Simulation summary

compound; symmetry; system; theory; remark; result; experimental value
CdZnTe2; P3m1; -; DFT-PBEsol; -; energy of formation -0.37 eV per atom; -
Cr1 V8 W1; No. 12; -; DFT-PBEsol; -; bulk modulus 216 GPa; -
Ga1 Mn2 Ta1; No. 123; (001) in-plane biaxial strain of +3.6%, no out-of-plane cell relaxation; DFT-PBEsol; -; net moment 0.54 μB per atom; -
In1 S1 Sc3 Te5; No. 8; -; BEEF-vdW; -; volume 32.2 Å³ per atom; -
trigonal BaSi2; No. 164; under uniaxial strain of -2% in the [1-100] direction; DFT-r2SCAN; -; calculated band gap 0.00 eV; unstrained BaSi2 (Pnma): band gap 1.24 eV (diffuse reflectance)
Ge1 P1 Pt5; No. 123; -; MACE-MPA-0 (machine-learned potential); -; "shear modulus (Hill average) 40.88 GPa; Young's modulus (Hill average) 115.0 GPa; elastic constant C11 261.9 GPa; elastic constant C12 204.4 GPa; elastic constant C13 161.1 GPa; elastic constant C33 270.2 GPa"; -
LiAlZr2O6; Pmm2; -; DFT-PBEsol; -; energy of formation -2.89 eV per atom; -
Ge1 O6 Ta1 Y1; No. 149; -; DFT-HSE06; doubtful: it includes the strain energy of another functional's geometry; energy of formation -2.83 eV per atom; -